Computed values

Q: What does rVV10 give for a two-dimensional (2D) nanosheet of MnCoSe2 (#115) (layer count 1) (remark: doubtful)?
A: The cleavage energy Ecl is 0.45 J/m^2.

Task: estimate the TM result for the point defect Te_i^{0} in Y8ZnTe4Se3 (#166) (relative to the pure elements, supercell of 32 atoms) (remark: doubtful: it includes the strain energy of another functional's geometry).
Answer: ΔEf 0.46 eV

Q: What does r²SCAN give for InGeBr3 (R-3) (remark: doubtful)?
A: The electron effective mass is 0.50 m_e.

Q: What does r2SCAN-L give for Cd substituting for Al (site 3 of 3) in InGaAl2P4 (P-4m2) (1 in 8) (remark: doubtful: it includes the strain energy of another functional's geometry)?
A: The substitution energy is 2.04 eV.

Q: What does HSE give for the point defect Li_i^{0} in Sc5AlN6 (#65) (relative to the pure elements, supercell of 24 atoms) (remark: doubtful: it includes the strain energy of another functional's geometry)?
A: The ΔEf is 2.86 eV.

Task: estimate the rVV10 result for GeI2 (R-3m).
Answer: cell volume per atom 36.5 A^3/atom
When GeI2 (P-6m2) is measured, the volume is 32.94 Å³/atom (diffraction).

Task: estimate the optB88-vdW result for the point defect Sc_Al^{0} (site 2 of 2) in ScIn2Al2N5 (#8) (relative to the pure elements, supercell of 30 atoms) (remark: doubtful: it includes the strain energy of another functional's geometry).
Answer: ΔEf -1.65 eV

Q: What does HSE12 give for a (110)-oriented film of Ca2PdAu (ca. 10 Å thick, outermost calcium exchanged for barium)?
A: The N(E) within ~0.2 eV of EF is 0.424 states/eV per atom.

Task: estimate the GGA-PBEsol result for the point defect Nb_Al in NiAs-type AlAs (1-in-36 replacement) (remark: doubtful).
Answer: N(E) within ~0.4 eV of EF 0.256 states/eV per atom

Task: estimate the HISS result for the point defect Zn_Mo^{0} in Mo2Zn9Al3 (#164) (42 atoms per supercell) (remark: doubtful: the average over energy may be far from the value at the Fermi level itself, and can even change the other way).
Answer: N(E) within ~0.4 eV of EF 0.182 states/eV per atom

Q: What does r²SCAN give for the (110) surface of Zr2TaRh (P4/mmm) (4.6 Å film)?
A: The specific surface energy is 1.76 J/m^2.

Q: What does GGA-PBEsol give for the point defect In_Al in UNi4Al (#216) (1-in-4 replacement)?
A: The N(E) within ~0.4 eV of EF is 1.703 states/eV per atom.

Q: What does r2SCAN+D4 give for a sheet of BiSbSe2Te (R3m) (1 layer)?
A: The ionization energy is 5.79 eV.

Q: What does GGA-PBEsol give for the MgNiP(100) surface (#129) (9.4 Å thick layer)?
A: The specific surface energy is 1.22 J/m^2.

Q: What does PET-OMat-S (machine-learned potential) give for Sc8Rh4Co2NiPd (#10)?
A: The bulk modulus B is 120 GPa.

Task: estimate the PET-OMat-S+D3(BJ) (machine-learned potential) result for InAl2PSb2 (#44).
Answer: bulk modulus B 58 GPa

Task: estimate the LDA result for In3GaSe4 (Cm) (remark: doubtful: it includes the strain energy of another functional's geometry).
Answer: formation enthalpy -0.47 eV atom⁻¹

Task: estimate the GGA-PBEsol result for a (001)-oriented film of YAl (slab thickness of about 11 Å).
Answer: N(E) within ~0.2 eV of EF 0.868 states/eV per atom

Q: What does HSE give for the point defect Ta_Pt in 1T-PtS2 (1-in-9 replacement)?
A: The calculated max. energy gap near EF is 0.765 eV, the calculated E_LUMO − E_HOMO is 0.463 eV, the total magnetic moment per cell is 1 Bohr magnetons and the maximum site-projected spin moment is 0.477 Bohr magnetons.
In the lab, undoped PtS2 (P-3m1) shows a band gap of 0.95 eV (layer-type structure).

Task: estimate the r²SCAN result for the point defect V_In^{0} (next to 3 P and 1 Sb) in In4P2AsSb (#156) (32 atoms per supercell).
Answer: mean outward displacement of first-shell atoms from the defect site -0.152 Å and largest displacement of a host atom 0.444 Å

Q: What does PBEsol+D3 give for the RbSnCl3(010) surface (#38) (19.0 Å thick layer) (remark: doubtful: it includes the strain energy of another functional's geometry)?
A: The specific surface energy is 0.13 J/m^2.

Task: estimate the r²SCAN result for ordered Ga0.25Al0.75N (#160).
Answer: lattice parameter along the a axis 3.112 Å and c-axis length 61.01 Å

Task: estimate the DD-r2SCANH result for Cs5AuAs2 (#166).
Answer: calculated bandgap energy 1.71 eV

Q: What does r2SCAN+rVV10+SOC give for Zr4Ti2NbN7 (#166)?
A: The N(E) within ~0.4 eV of EF is 0.378 states/eV per atom.